Simulation summary

With SOGGA, we obtain for NbV5(10-10) (P-3m1, trigonal) (3.7 Å thick layer) (remark: doubtful: it includes the strain energy of another functional's geometry) a surface energy of 3.00 J/m2. With DFT (PBEsol), we obtain for Co2PtNi4 (Imm2) a density of states within about 0.2 eV of the Fermi level of 1.161 states/eV per atom, a spin polarisation near the Fermi level of -70.31 %, a shear modulus (Hill average) of 112.7 GPa, a Young's modulus (Hill average) of 291.9 GPa, a largest spin moment on one atom of 1.791 μB and a Poisson's ratio (Hill average) of 0.295. Calculations on the neutral H interstitial in Ti2Ta2CoAl7 (Imm2, orthorhombic) (cell size N_atoms = 24) with hybrid DFT (HSE06) yield a density of states within about 0.4 eV of the Fermi level of 0.348 states/eV per atom, a spin polarisation near the Fermi level of -2.16 %, a net spin moment of the cell of 3.617 μB and a largest spin moment on one atom of 1.938 μB. Calculations on a N substitutional on O (site 2 of 4) in Cs2Li2TiO4 (P-1, triclinic) (site fraction 1/16) with DFT (PBEsol) yield a substitution energy of 5.46 eV. With DFT (PBEsol), we obtain for an In substitutional on Sn (site 1 of 2) in YRu4Sn6 (I-42m, tetragonal) (site fraction 1/18) a substitution energy of 0.90 eV. With r2SCAN-L, we obtain for Ca6AlFeO2 (Fm-3m, cubic) a volume of 22.1 Å³/atom. Calculations on VNi4Ga (P-1) with BEEF-vdW yield a density of states within about 0.4 eV of the Fermi level of 0.920 states/eV per atom. With DFT (r2SCAN), we obtain for W substituting for Zr in Zr2InN (P63/mmc) (6.25% W) a density of states within about 0.4 eV of the Fermi level of 0.404 states/eV per atom. Calculations on neutral antisite Mn on the Ga sublattice in Mn4ZnGaC2 (P-6m2, hexagonal) (32-atom cell, chemical potentials of the pure elements) with hybrid DFT (HSE06) (remark: doubtful: it includes the strain energy of another functional's geometry) yield a formation energy of 0.56 eV. With r2SCAN+rVV10, we obtain for the neutral Ti vacancy (site 1 of 2) in Ti2Mn2Rh2GaAl (P-4m2, tetragonal) (cell size N_atoms = 32) (remark: doubtful: the cells may be in different spin or electronic states, so their differences needn't come from the stated change) a density of states within about 0.4 eV of the Fermi level of 0.579 states/eV per atom, a spin polarisation near the Fermi level of -1.29 %, a net spin moment of the cell of 19.4 μB and a largest spin moment on one atom of 3.839 μB. Calculations on a neutral Pt vacancy (next to 4 Ni and 8 Pt) in FePt2Ni (P4mm) (32-atom cell) with DFT (r2SCAN) yield a density of states within about 0.4 eV of the Fermi level of 0.827 states/eV per atom, a spin polarisation near the Fermi level of -50.39 %, a net spin moment of the cell of 36.62 μB and a largest spin moment on one atom of 3.332 μB. Calculations on a (11-20) slab of Rb2K2BeAs2 (ca. 8 Å thick, in the ordered crystal's own setting, outermost Be sites occupied by Zn) with hybrid DFT (HSE06) yield an electron affinity of 2.30 eV. Calculations on the neutral Cu self-interstitial in CuGa4Al (I4/mcm, tetragonal) (24-atom cell, chemical potentials of the pure elements) with DFT (PBEsol) yield a formation energy of 0.40 eV. Calculations on an Au substitutional on Mg (site 2 of 2) in clinoenstatite-type MgGeO3 (dopant: Au, 25%) with mBJ yield a calculated gap between filled and empty levels of 1.327 eV. Calculations on Au4Sn (I4/m, tetragonal) with DFT (PBEsol) yield a volume of 18.1 Å³/atom. With DFT (PBEsol), we obtain for Sr2Au4AlSn3 (P-4m2, tetragonal) a lattice constant a of 4.560 Å and a lattice constant c of 11.29 Å. With DFT (r2SCAN), we obtain for MnCo (Pmma, orthorhombic) a density of states within about 0.2 eV of the Fermi level of 0.827 states/eV per atom and a mean Fermi velocity of 3.136 10⁵ m/s. Calculations on TiSn3SAsSe6 (Cm, monoclinic) (distant dopant pair) with rVV10 (remark: doubtful: the reference from which the result counts may be unsound) yield an interaction energy of the pair (negative for attraction) of -0.016 eV. With PET-OMat-S (machine-learned potential), we obtain for the neutral Mo vacancy in Mo2Ru4CuAl (R-3m, rhombohedral) (32-atom cell, chemical potentials of the pure elements) a formation energy of 2.61 eV. With rSCAN, we obtain for antifluorite Mg2Ge (Fm-3m) (remark: doubtful: it includes the strain energy of another functional's geometry) a formation energy of -0.36 eV/atom. Experimentally, it has a formation enthalpy of -115 kJ/mol (CaF2 type (C1), 298 K). Calculations on the neutral Ni vacancy (next to 8 Al) in IrPt2Ni3Al6 (P4mm, tetragonal) (48-atom cell, chemical potentials of the pure elements) with r2SCAN+rVV10 yield a formation energy of 1.11 eV. With DFT (PBEsol), we obtain for AgZnGaTe3(010) (Cm, monoclinic) (8.7 Å thick layer) an ionization energy of 5.08 eV. With DFT (PBEsol), we obtain for neutral antisite In on the Al sublattice (next to 4 As) in In5Al2As6Sb (Cm, monoclinic) (28-atom cell, chemical potentials of the pure elements) (remark: doubtful: it relaxed to a cell whose proportions differ from the given one's by over 8%) a formation energy of 0.42 eV. Calculations on KNbO3 (Pm-3m) with DFT (LDA) yield a volume of 12.4 Å³/atom. Experimentally, KNbO3 (P4mm) has a volume of 12.98 Å³/atom (diffraction). With DFT (LDA), we obtain for a sheet of HfTiSnS6 (Cm) (3 layers) a calculated band gap of 0.50 eV. With DFT (r2SCAN), we obtain for an Ag substitutional on Zn in rock-salt ZnO (Fm-3m, cubic) (site fraction 1/16) a lattice constant a of 4.295 Å, a mean distance from the doped site to its 6 nearest neighbours of 2.284 Å and a change in volume per atom of 1.927 %. With DFT (r2SCAN), we obtain for the neutral Bi vacancy in Sr2AlBiO6 (P21/c, monoclinic) (40-atom cell, chemical potentials of the pure elements) (remark: doubtful: two programs disagree under PBEsol) a formation energy of 9.04 eV. With SG4, we obtain for La2ZrPd9 (P4/mmm, tetragonal) a density of states within about 0.4 eV of the Fermi level of 0.244 states/eV per atom. With OFR2, we obtain for Ir substituting for Co in fluorite-type CoSi2 (Fm-3m) (1 in 8) (remark: doubtful: it includes the strain energy of another functional's geometry) a substitution energy of 0.15 eV. Calculations on rock-salt NpTe(110) (10.8 Å thick layer) with DFT (PBEsol) yield a work function of 3.09 eV. With GAM, we obtain for a N substitutional on O (site 1 of 4) in MgNiP2O7 (C2, monoclinic) (site fraction 1/21) a calculated gap between filled and empty levels of 0.190 eV. Calculations on Cd substituting for Ag in AgCuFe2O4 (P-6m2) (1 in 4) with hybrid DFT (HSE06) (remark: doubtful: it includes the strain energy of another functional's geometry) yield a substitution energy of 0.30 eV.